First-principles data

We ran PET-OMat-S+D3(BJ) (machine-learned potential) on a two-dimensional structure of Bi₂InSbTe₆ (#8) (1 monolayer) and found that its cleaving energy is 0.40 J m⁻². When TiO₂-B (110) (3.6 Å thick film) is calculated with PBEsol, the electron affinity χ is 4.36 eV. As measured, TiO2 (phase not stated) has an electron affinity of 4.8 eV (single crystal, (110) face, derived from measured work function minus bulk Fermi level depth, UPS and conductivity). When the (100) surface of CuSe2 (Pnnm) (7.5 Å film) is calculated with PBEsol, the DOS within ~0.2 eV of E_F is 0.598 states/eV per atom. We ran LDA on a two-dimensional structure of epsilon-GaTe (#187) (layer count 2) (remark: doubtful) and found that its valence band maximum below the vacuum level is 4.97 eV. In the lab, GaTe (C2/m) shows an ionisation energy of 4.95 eV. We ran PBE on the (010) surface of GaAl (Cm) (8.9 Å film) (remark: doubtful: it includes the strain energy of another functional's geometry) and found that its E_surf is 0.69 J m⁻². When TaSi₂ (#139) is calculated with BLYP, the density of states at the Fermi energy is 0.282 states/eV per atom and the Fermi-surface average of v_F is 7.670 10⁵ m/s. When TaNbCN (#156) (-2.4% biaxial strain in the (0001) plane, indexed on the ordered cell) is calculated with PBE, the unit-cell parameter a is 3.189 Å and the cell parameter along the c axis is 6.037 Å. We ran PBE on substitutional Ti (Ti_{Ta}) in body-centered cubic Ta (site fraction 1/32) and found that its substitution energy is 0.16 eV. When Ti₂MoSi₆ (001) (#21) (12.9 Å thick film) is calculated with LDA, the work function φ is 3.93 eV. When NaYS₂ (11-20) (#166) (8.0 Å thick film) is calculated with BLYP, the electron affinity χ is 2.14 eV. We ran PBE+D3(BJ) on a two-dimensional structure of ordered Zr₀.₅Ti₀.₅Se₂ (#10) (layer count 2) (remark: doubtful) and found that its DOS within ~0.2 eV of E_F is 0.167 states/eV per atom. We ran PBE on monteponite (CdO) and found that its volume is 13.7 Å3/atom. When it is measured, the volume is 12.94 Å³/atom (diffraction).